Au1 Sb1 Sn1 (P4̄3m) | r²SCAN | volume 26.0 Å³/atom
Ag2 Ca3 Ga1 (P4/mmm), (100) in-plane biaxial strain of -2% | r²SCAN | volume 24.2 Å³/atom
hexagonal La₂O₂S (P3̄m1) | optB86b-vdW | volume 19.6 Å³/atom [lab value: volume = 19.70 Å³/atom (diffraction)]
Pt4 Si5 V1 (P3m1) | GGA-PBEsol | volume 15.9 Å³/atom
Sr4AuAg3 (Pmm2) | r²SCAN | volume 31.0 Å³/atom
Pb7 Si1 Sn2 (Cm) | PET-OMAD-S (machine-learned potential) | volume 37.4 Å³/atom
Fe1 Sb1 Ta1 (P6₃mc) | SevenNet-0 (machine-learned potential) | volume 17.1 Å³/atom
Be2 Hg1 Se3 (Cc) | HSE | volume 20.4 Å³/atom
Fe3AlInSi3 (P-1), +2% biaxial strain in the (001) plane | GGA-PBEsol | volume 13.1 Å³/atom
Mn1 Ni2 O6 Ta1 (R3) | SevenNet-l3i5 (machine-learned potential) | volume 10.8 Å³/atom
In1 Se1 Tl1 (C2/m), (001) in-plane biaxial strain of +1.5% | DFT-LDA | volume 28.1 Å³/atom
Ge1 Mg2 O6 Si1 (P1) | PET-OMat-S (machine-learned potential) | volume 11.3 Å³/atom
Mo3 S2 Se2 (C2/m) | r²SCAN | volume 17.7 Å³/atom
C1 N4 Si2 (Aea2), (010) in-plane biaxial strain of -4.5% | GFN1-xTB (tight binding) | volume 13.4 Å³/atom
NiAs-type BeTe (P63/mmc) | N12 | volume 18.6 Å³/atom
SnTi2SSe5 (P3m1) | r2SCAN+rVV10 | volume 23.2 Å³/atom
Ag2 O4 Pb1 Sn1 (P6̄m2), at 12 GPa | GGA-PBEsol | volume 14.9 Å³/atom
Cs2 F5 Nb1 O1 Rb1 (I4mm), (100) in-plane biaxial strain of +1% | r²SCAN | volume 21.0 Å³/atom
Ge1 S2 Sn1 Te2 (P3̄m1) | DFT-LDA | volume 22.8 Å³/atom
C1 Sb1 Ti6 (R3̄) | HISS | volume 15.8 Å³/atom
As7 In8 Sb1 (R3), [112̄0] axis strained uniaxially by -3% | GGA-PBEsol | volume 26.0 Å³/atom
Mg1 O8 Te2 Zn1 (P2) | GGA-PBEsol | volume 11.2 Å³/atom
ZrMnNi6 (P4/mmm) | GGA-PBEsol | volume 11.7 Å³/atom
Ag1 Cd3 Cu1 Y3 Zn1 (P6̄) | r²SCAN | volume 21.9 Å³/atom